Computed values

## Ge3S2Se4 in P3m1
TPSS results
electronic DOS in a window of about ±0.2 eV centered on the Fermi energy: 0.147 states/eV per atom

## Rb2CN2 in C2/m
RS-DDH results
computed smallest direct gap: 5.542 eV

## BaNiO2 in Cmcm, +3.6% shear strain between [001] and [010]
HSE06 results
computed smallest direct gap: 2.829 eV
strain-induced change in total energy: 1.599 meV atom⁻¹
shearing stress (τ): 0.896 GPa

## Mg3SSeTe in Imm2
MVS results
m_e*: 0.32 m_e

## BaCdTiSe4 in P4/nbm
PBEsol results
computed E_gap: 1.6 eV

## MgHg2ZnSeTe3 in Cm
LDA results
remark: doubtful: it includes the strain energy of another functional's geometry
Mg3ZnSeTe3–Hg3ZnSeTe3 mixing energy (Cm endmembers as reference): 2.683 meV atom⁻¹

## Ca2MgVO4 in Cmmm
HSE06 results
remark: not the ground state
highest Gamma-point phonon wavenumber of the calculated cell: 572.4 1/cm
highest spin magnetic moment among all atomic sites: 2.507 Bohr magnetons
Mg3VO4–Ca3VO4 mixing energy (Cmmm endmembers as reference): 102.6 meV atom⁻¹

## Pb5C4Ge in I-4m2
HSE06 results
formation energy from the elements: 1.3 eV/atom

## YScSb2O8 in I-4m2
PBEsol results
atomic volume: 14 Å^3/atom

## MoW3O12 in Pm, +1.6% biaxial strain in the (001) plane
HSE06 results
frequency of the lowest Γ-point optical mode (negative values denote imaginary frequencies): -211.2 1/cm

## In4P2AsSb in P3m1, at 4 GPa
PBEsol results
atomic volume: 27 Å^3/atom

## Y5SbAs4 in Immm, on the lattice of Sc5SbAs4
SCAN results
electronic DOS in a window of about ±0.2 eV centered on the Fermi energy: 0.117 states/eV per atom

## GaAl2Ge in R3m
PET-OMat-S (machine-learned potential) results
formation energy from the elements: 0.1 eV/atom

## GaSH in P1
PET-OMat-S+D3(BJ) (machine-learned potential) results
atomic volume: 18 Å^3/atom

## CuAgAl2S2Se2 in P1
GW (G0W0 from r2SCAN) results
computed E_gap: 2.3 eV

## CaTiCu2Ge in I-4m2, on the lattice of CaTiIr2Ge
PBEsol results
(ρλ)_c: 88.45 10⁻¹⁶ Ω m²

## Cu2GeS3 in Imm2, +2.4% uniaxial strain along [001]
r²SCAN results
remark: doubtful: the gap is so narrow that the bands may be crossed or inverted
computed E_gap: 0.0 eV
measured: unstrained Cu2GeS3 (Cc): band gap = 1.65 eV (powder, 295 K, quantum-efficiency edge)

## ZrPtS3Te in P3m1
rVV10 results
formation energy from the elements: -1.0 eV/atom

## Hf8Co2MgAg in I4/mmm
r²SCAN results
electronic DOS in a window of about ±0.4 eV centered on the Fermi energy: 0.613 states/eV per atom
spin polarization near E_F: -6.11 %
highest Gamma-point phonon wavenumber of the calculated cell: 282.5 1/cm
Hf4CoAg–Hf4CoMg mixing energy (P4/mmm endmembers as reference): 4.746 meV atom⁻¹

## HfCu2Al in P63/mmc, on the lattice of TiCu2Al
PBEsol results
electronic DOS in a window of about ±0.2 eV centered on the Fermi energy: 0.293 states/eV per atom

## Sr2Ca4TeS5 in C2
PET-MAD-S 1.6 (machine-learned potential) results
G_VRH: 34.85 GPa
modulus of elasticity (Hill average): 85.62 GPa
highest Gamma-point phonon wavenumber of the calculated cell: 256.2 1/cm
Poisson's ratio ν_H in the Hill approximation: 0.228
aggregate compressional wave velocity V_P: 5.475 km/s
transverse sound velocity v_t of the polycrystalline aggregate: 3.249 km/s

## LaGa2Si2 in P-3m1
PBEsol results
formation energy from the elements: -0.4 eV/atom

## Li2SrCaBi2 in P-3m1
GW (G0W0 from PBEsol) results
computed E_gap: 1.0 eV

## RuNiGe2 in P4/mmm
PBEsol results
atomic volume: 13 Å^3/atom

## BaLu2Se4 in Fd-3m
PBEsol results
m_e*: 0.48 m_e

## Sc3Ru2Zn in P4/mmm
PET-OMat-S (machine-learned potential) results
G_VRH: 45.90 GPa
modulus of elasticity (Hill average): 119.7 GPa
C11: 187.8 GPa
C12: 73.46 GPa
C13: 63.99 GPa
C33: 147.1 GPa

## LuScIn2N4 in R-3m
PET-OMat-S+D3(BJ) (machine-learned potential) results
bulk modulus K: 182 GPa

## Pt2Te in P6_3/mmc, +4.5% uniaxial strain along [1-100], other dimensions held
vdW-DF-cx results
electronic DOS in a window of about ±0.2 eV centered on the Fermi energy: 0.532 states/eV per atom

## V2Nb3N5 in P-6m2, on the lattice of Ta2Nb3N5
HSE06 results
computed E_gap: 0.0 eV

## MoN2 in P6_3/mmc, at 2.5 GPa
WC results
atomic volume: 9 Å^3/atom

## Ca4ZnO5 in I4
PBEsol results
bulk modulus K: 115 GPa

## MnPt4 in I4/m
r²SCAN results
remark: not the ground state
total magnetic moment per atom: 1.1 Bohr magnetons per atom